DFT results

| Compound | Space group | Case | experiment | Method | Remark | Result |
|---|---|---|---|---|---|---|
| (100) barite-type barium selenate surface | - | 4.6 Å film | - | MACE-MPA-0 (machine-learned potential) | - | γ_surf 0.40 J/m2 |
| (100) LaIrSi3 surface | No. 107 | 8.6 Å film | - | DFT (PBE) | - | work function Φ 4.03 eV |
| TaMoSe2Te2 | No. 156 | Bi-for-Mo substitution (BiMo), 1 in 4 | - | rev-vdW-DF2 | - | substitution energy E_sub 3.28 eV |
| PtCuAl4 | No. 166 | Ge-for-Al substitution (GeAl) (4-fold site), 1 in 16 | - | DFT (PBEsol) | - | D(E) averaged from about 0.4 eV below to about 0.4 eV above EF 0.335 states/eV per atom |
| (100) strontium magnesium tungstate surface | No. 87 | 11.1 Å film | - | MACE-MPA-0 (machine-learned potential) | - | γ_surf 1.25 J/m2 |
| GeTe | Pnma | (001) surface, 8.5 Å film | GeTe (R3m): electron affinity 4.2 eV (2e+20 carriers per cm³, from Al-Al2O3-GeTe junction, tunnelling) | DFT (PBEsol) | - | EA 4.10 eV |
| Cu3Au-type Pt3Cd | - | neutral missing Cd atom (VCd), 32-atom cell, Pt-rich | - | r2SCAN meta-GGA | - | defect formation enthalpy ΔHf 0.99 eV |
| ScGaAl2O6 | No. 146 | - | - | GW (G0W0 from PBE) | - | calculated band gap 6.78 eV |
| (10-10) wurtzite indium phosphide surface | No. 186 | 14.6 Å film | InP (P63mc): band gap 1.42 eV (nanostructure, 300 K, photoluminescence) | HSE06@PBE | - | calculated minimum vertical band gap 1.425 eV |
| alumina | - | (0001)-oriented film, about 9 Å thick | - | DFT (PBE) | - | EA 1.76 eV |
| (11-20) ordered HgSe0.5Te0.5 surface | No. 160 | 9.1 Å film | - | DFT (PBE) | - | E_vac − E_VBM 5.16 eV |
| ordered Hf0.4Zr0.4Ti0.2N | No. 160 | neutral H interstitial (H_i), 40-atom cell | - | r2SCAN meta-GGA | - | maximum host-atom displacement Δr_max 0.131 Å |
| (110) zinc-blende aluminum arsenide surface | - | 10.0 Å film | bulk AlAs (F-43m): band gap 2.17 eV (298 K) | DFT (PBEsol) | - | calculated band gap 0.69 eV |
| Ni3Cd2Sn2 | No. 12 | - | - | r2SCAN meta-GGA | doubtful: it includes the strain energy of another functional's geometry | formation energy per atom -0.02 eV per atom |
| NbCu2 | No. 227 | Ni-for-Cu substitution (NiCu), 1 in 16 | - | DFT (PBEsol) | - | D(E) averaged from about 0.4 eV below to about 0.4 eV above EF 1.291 states/eV per atom |
| (110) RuFe2Ni surface | No. 123 | 4.2 Å film | - | DFT (PBEsol) | - | γ_surf 2.37 J/m2 |
| (11-20) A-type scandium oxide surface | - | 10.1 Å film | - | r2SCAN meta-GGA | - | E_vac − E_VBM 5.06 eV |
| inverse spinel magnesium gallate | No. 74 | Sn-for-Ga substitution (SnGa) (4-fold site), 1 in 16 | - | DFT (PBE) | - | substitution energy E_sub 2.17 eV |
| (110) ordered Mg0.5Zn0.5Se surface | No. 123 | 10.9 Å film | - | DFT (PBE) | doubtful: the k-mesh, or the interpolation on it, may be too coarse | work function Φ 5.10 eV |
| Cd2SeTe | P3m1 | (11-20) surface, 11.1 Å film | - | DFT (PBE) | - | E_vac − E_VBM 5.40 eV |
| HfTi2NiSi4 | No. 6 | - | - | DFT (PBEsol) | - | D(E) averaged from about 0.4 eV below to about 0.4 eV above EF 0.557 states/eV per atom; mixing enthalpy with respect to Pm Ti3NiSi4 and Pm Hf3NiSi4 35.93 meV atom⁻¹ |
| (100) FeAlF5 surface | No. 71 | 7.2 Å film | - | DFT (PBE) | - | largest local magnetic moment (spin contribution) 3.305 Bohr magnetons |
| (010) TaMo4 surface | No. 69 | 4.5 Å film | - | DFT-LDA | - | work function Φ 4.77 eV |
| Bi3SbS3Te3 | - | neutral missing S atom (VS) (next to 5 Bi and 1 Sb) in a sheet, 20-atom cell | - | HSE06@PBE | doubtful | EA 4.31 eV |